Calculated properties

1. Mo4 Si10 V1 (space group I4/mmm, #139): DFT-PBEsol atomic volume 13.1 Å^3/atom
2. RuRhAl2 (space group P2/m), P4/mmm order: DFT-r2SCAN atomic volume 13.2 Å^3/atom
3. Ge1 Ni3 Pd3 Si2 (space group Pm, #6), -1.5% [100] uniaxial strain: DFT-PBEsol atomic volume 12.7 Å^3/atom
4. Ir1 Mn3 (space group P6₃/mmc, #194), -1.5% [1-100] uniaxial strain: DFT-PBE atomic volume 11.6 Å^3/atom
5. δ2-MoN: DFT-PBE atomic volume 10.1 Å^3/atom; vs expt.: MoN (P63mc): volume 10.01 Å³/atom (diffraction)
6. Cd1 Mg1 S2 (space group P3m1, #156), -2% [11-20] uniaxial strain: CHGNet 0.3.0 (machine-learned potential) atomic volume 24.6 Å^3/atom
7. C4 Ge1 Pb5 (space group R3m, #160): PW91 atomic volume 22.5 Å^3/atom
8. Hf2 Se8 Ti1 Zr1 (space group P-3m1, #164): r2SCAN+D3(BJ) atomic volume 24.4 Å^3/atom
9. Mn3Co4Ni (space group Amm2): SevenNet-l3i5 (machine-learned potential) atomic volume 10.5 Å^3/atom
10. Hf2TiNbN4 (space group Pmmm), +1% biaxial strain in the (100) plane: DFT-PBEsol atomic volume 10.8 Å^3/atom
11. t-Se: DFT-r2SCAN (remark: doubtful: it relaxed to a cell whose proportions differ from the given one's by over 8%) atomic volume 29.0 Å^3/atom; vs expt.: volume 27.26 Å³/atom (diffraction)
12. I1 O6 Pb2 Rb1 (space group Fm-3m, #225): DFT-PBE atomic volume 17.0 Å^3/atom
13. K2NiO2 (space group I4/mmm), -2.4% biaxial strain in the (001) plane: DFT-PBEsol atomic volume 18.7 Å^3/atom; vs expt.: unstrained K2NiO2 (I4/mmm): volume 20.06 Å³/atom (diffraction)
14. GeSc4Te7 (space group P-3m1): rVV10 atomic volume 30.3 Å^3/atom
15. Pt1 S4 Zr1 (space group P2/c, #13): PET-OMAD-S+D3(BJ) (machine-learned potential) atomic volume 18.7 Å^3/atom
16. tetragonal LaVO4 (space group I41/amd): PET-OMat-S (machine-learned potential) atomic volume 15.6 Å^3/atom; vs expt.: LaVO4 (P21/c): volume 13.91 Å³/atom (diffraction)
17. WReTe4 (space group P21/m), at 6 GPa: r2SCAN+rVV10 atomic volume 23.3 Å^3/atom
18. Ag1 In1 Ni2 (space group P-6m2, #187): DFT-PBEsol atomic volume 15.8 Å^3/atom
19. Al2 Co1 Ni1 (space group P2₁, #4), -3% [100] uniaxial strain: EAM (force field) atomic volume 11.6 Å^3/atom
20. InGa2PAs2 (space group P3m1), -3.6% uniaxial strain along [1-100]: GFN1-xTB (tight binding) atomic volume 23.8 Å^3/atom
21. Nb1 Ta1 W2 (space group P2/m, #10), -3% [100] uniaxial strain: PET-MAD-S 1.6 (machine-learned potential) atomic volume 16.7 Å^3/atom
22. Na1 O1 Rb1 (space group P4/nmm, #129), under 6 GPa: DFT-PBEsol atomic volume 18.1 Å^3/atom
23. W2MoO9 (space group P-3m1), +1.5% biaxial strain in the (0001) plane: PET-MAD-S 1.6 (machine-learned potential) atomic volume 13.8 Å^3/atom
24. Na5LiS6 (space group Amm2), +0.8% biaxial strain in the (010) plane: WC atomic volume 21.7 Å^3/atom